Computed values

## triclinic Hf2 Nb1 S12 V5 (P1), +1.2% isotropic strain within the (001) plane
HSE06 results
remark: without LO-TO splitting
ω_max(Γ): 430 1/cm

## Zr2CO (P4mm)
r2SCAN results
density of electronic states g(E) within roughly 0.4 eV on either side of the Fermi level: 0.303 states/eV per atom

## tetragonal Ni1 Pt2 Ru3 (P4/mmm), +0.75% isotropic strain within the (100) plane
mBEEF results
average volume per atom: 13 A^3/atom

## monoclinic ordered Ba0.5Sr0.5In2O4 (Pm)
r2SCAN+D3(BJ) results
directional harmonic mean hole mass ⟨1/mh*⟩⁻¹: 1.487 m_e

## rhombohedral Bi1 Ga1 O3 (R-3)
SG4 results
me*: 0.96 m_e

## cubic C1 Hf3 N3 Ru1 (Pm-3m)
r2SCAN results
E_f: -1.2 eV per atom

## orthorhombic Au2 Mg1 Ta1 (Pmmm), in the MgTaIr2 lattice
MS-B86bl results
density of electronic states g(E) within roughly 0.2 eV on either side of the Fermi level: 0.590 states/eV per atom
average vF: 5.193 10⁵ m/s

## Ba2LaNbO6 (C2/m), -1% uniaxial strain along [010]
mTASK results
calculated band gap Eg: 4.4 eV

## orthorhombic ordered In0.5Ga0.5P0.5As0.5 (P2221)
PBEsol results
remark: without LO-TO splitting
ω_max(Γ): 321 1/cm

## CaAg2Se4 (I41/a)
r2SCAN+SOC results
E_f: -0.6 eV per atom

## trigonal Al2 Ge1 Ir2 (P-3m1)
HSE06 results
bulk modulus B0: 201 GPa

## hexagonal Ca1 Ge2 Si2 (P63/mmc)
r2SCAN results
calculated band gap Eg: 0.0 eV

## orthorhombic Bi1 Co1 S1 (Pmn21)
r2SCAN results
remark: without LO-TO splitting
ω_max(Γ): 324 1/cm

## tetragonal ordered TiPtSi0.5Ge0.5 (P-4m2)
DD-r2SCANH results
calculated band gap Eg: 1.4 eV

## rhombohedral As1 Cd1 Lu1 S1 (R3m)
HSE06 results
remark: without LO-TO splitting
ω_max(Γ): 283 1/cm

## cubic Co1 Ga1 Ge1 (F-43m)
PBEsol results
minimum optical phonon frequency ω_min at the Γ point (imaginary modes negative): 183.9 1/cm
electron-phonon mass enhancement parameter λ: 0.741
electron mean free path at 300 K: 4.042 nm

## Sn5GeSi3C (Cm), -1.5% biaxial strain in the (001) plane
r2SCAN results
density of electronic states g(E) within roughly 0.2 eV on either side of the Fermi level: 0.050 states/eV per atom
energy relative to the unstrained structure: 4.473 meV/atom
average of the two in-plane principal stresses (tension taken as positive): -1.950 GPa

## tetragonal Au2 Ti1 (P4/nmm)
PBEsol results
average volume per atom: 17 A^3/atom
measured: Au2 Ti1 (I4/mmm): volume = 16.74 Å³/atom (diffraction)

## hexagonal indium metal (P63/mmc), initialized in the P63/mmc phase
HSE06 results
remark: doubtful: it includes the strain energy of another functional's geometry
energy relative to the I4/mmm phase: 1.56 meV/atom

## plattnerite (lead(IV) oxide), +1% isotropic strain within the (110) plane
PET-MAD-S 1.6+D3(BJ) (machine-learned potential) results
remark: without LO-TO splitting
ω_max(Γ): 633 1/cm
measured: unstrained PbO2 (P42/mnm): highest zone-centre phonon = 653 cm⁻¹ (Raman)

## CoAu2In2 (P3m1)
PBEsol results
density of electronic states g(E) within roughly 0.2 eV on either side of the Fermi level: 0.757 states/eV per atom
spin polarization ratio near the Fermi energy: -44.08 %
maximum local spin moment: 0.992 μB

## monoclinic As1 Bi1 Lu4 P1 Sb1 (P2/m)
PBEsol results
remark: without LO-TO splitting
ω_max(Γ): 270 1/cm

## orthorhombic S3 Te4 Zn7 (Imm2), +4.5% shear, axes [001] and [100]
PET-OMat-S (machine-learned potential) results
remark: without LO-TO splitting
ω_max(Γ): 306 1/cm

## tetragonal Mg1 Pt6 Si1 (P4/mmm)
MACE-MPA-0 (machine-learned potential) results
minimum optical phonon frequency ω_min at the Γ point (imaginary modes negative): -85.48 1/cm